Simulation summary

| Formula | Space group | Case | Theory | Remark | Result | experimental value |
|---|---|---|---|---|---|---|
| monoclinic ordered Sb<sub>2</sub>Se<sub>1.5</sub>Te<sub>1.5</sub> | Pm, No. 6 | - | PBE+D3(BJ) | - | theoretical largest eigenvalue gap in the neighborhood of the Fermi level 0.493 eV; theoretical E<sub>gap</sub> (HOMO-LUMO) 0.493 eV | Sb2Se1.5Te1.5 (alloy): optical gap 0.09 eV (optical properties) |
| PtSe2 | - | Hf substituting for Pt in a sheet, 1 in 12 | DFT (r2SCAN) | - | energy of substitution -2.73 eV | - |
| (11-20) hexagonal RhCo surface | P-6m2, No. 187 | 7.9 Å film | DFT-PBEsol | - | degree of spin polarisation around E<sub>F</sub> -23.68 %; largest atomic spin magnetic moment 2.015 μ_B | - |
| monoclinic ordered La<sub>2</sub>S<sub>1.5</sub>Te<sub>1.5</sub> | Cm, No. 8 | substitutional I impurity at the Te site (ITe) (site 3 of 3), 1 in 9 | vdW-DF-cx | doubtful | total spin moment m<sub>s</sub> of the cell 0.025 μ_B; largest atomic spin magnetic moment 0.002 μ_B | - |
| Cu2GeSe4 | I-42m | - | PET-OMat-S (machine-learned potential) | - | formation energy per atom -0.17 eV per atom | - |
| rhombohedral InGaSSe | R3m, No. 160 | atomically thin sheet, 3 layers | PBE+D3(BJ) | doubtful | ionization potential 5.69 eV | - |
| (100) tetragonal Cd<sub>2</sub>ZnSe<sub>3</sub> surface | I-4m2, No. 119 | 8.5 Å film | HSE06@PBE | - | ionization potential 6.27 eV | - |
| (010) monoclinic NaLaAg<sub>2</sub>Zn<sub>2</sub> surface | Cm, No. 8 | 9.3 Å film | DFT-PBEsol | - | γ<sub>surf</sub> 0.90 J/m^2 | - |
| (10-10) hexagonal zirconium(III) nitride surface | P6<sub>3</sub>/mmc, No. 194 | 11.0 Å film | DFT-PBEsol | - | γ<sub>surf</sub> 1.75 J/m^2 | - |
| orthorhombic Sn<sub>3</sub>SiGe<sub>2</sub>C<sub>2</sub> | Cmm2, No. 35 | - | PET-OMat-S (machine-learned potential) | - | cell volume per atom 20.5 Å³/atom | - |
| Au | - | (111) film, about 12 Å thick, with Al for the outermost Au | BLYP | - | E<sub>vac</sub> − E<sub>F</sub> 3.43 eV | - |
| zinc orthosilicate-II | - | neutral Si interstitial (Si<sub>i</sub>), 28-atom cell, from the pure elements | DFT-PBEsol | - | formation energy 4.02 eV | - |
| rhombohedral calcium carbodiimide | R-3m, No. 166 | neutral interstitial Cu atom (Cu<sub>i</sub>), 32-atom cell, from the pure elements | DFT (LDA) | - | formation energy 3.47 eV | - |
| tetragonal Sc<sub>2</sub>InN<sub>3</sub> | I4/mmm, No. 139 | neutral missing Sc atom (VSc), 30-atom cell | DFT (r2SCAN) | doubtful: the moment doesn't fit the electron count, so bands are partly filled on this k-mesh | total spin moment m<sub>s</sub> of the cell 2.274 μ_B; largest atomic spin magnetic moment 0.287 μ_B | - |
| In4Se3S | Pmn21 | sheet, 2 layers | RPBE+D3 | doubtful | electron affinity 4.33 eV | - |
| trigonal elemental selenium | P3<sub>1</sub>21, No. 152 | neutral interstitial F atom (F<sub>i</sub>), 27-atom cell | PBE+D4 | - | theoretical largest eigenvalue gap in the neighborhood of the Fermi level 0.436 eV; theoretical E<sub>gap</sub> (HOMO-LUMO) 0.000 eV | undoped Se (hexagonal, P3121): band gap 1.77 eV |
| ZrTiO4 | Pmn21 | (100) surface, 3.9 Å film | DFT-PBEsol | - | electron affinity 3.37 eV | - |
| SiO2 | Cc | (010) surface, 4.4 Å film | MACE-MPA-0 (machine-learned potential) | - | γ<sub>surf</sub> 0.57 J/m^2 | SiO2 (phase not stated): mean surface energy 0.307 J/m² (silica) |
| (010) orthorhombic HfTiN surface | Cmmm, No. 65 | 3.7 Å film | DFT-PBEsol | - | average nearest-neighbor distance 2.084 Å; slab thickness between the outermost nuclei 2.847 Å; minimum atomic pair distance r<sub>min</sub> 2.056 Å | - |
| MgZn3S4 | P3m1 | (11-20) surface, 9.6 Å film | PBE+D3(BJ) | - | ionization potential 6.12 eV | - |
| MgSnGe<sub>2</sub>O<sub>4</sub> | - | atomically thin sheet | DFT (r2SCAN) | doubtful | ionization potential 5.45 eV | - |
| BiSbSe<sub>2</sub>Te | - | atomically thin sheet | WC | - | ionization potential 5.79 eV | - |
| (100) orthorhombic TiGeSi surface | Fdd2, No. 43 | 4.9 Å film | SevenNet-0 (machine-learned potential) | - | γ<sub>surf</sub> 1.01 J/m^2 | - |
| chalcopyrite lithium gallium diselenide | - | - | DFT (r2SCAN) | - | theoretical largest eigenvalue gap in the neighborhood of the Fermi level 2.705 eV; theoretical E<sub>gap</sub> (HOMO-LUMO) 2.705 eV | band gap 3.4 eV (powder, optical band gap) |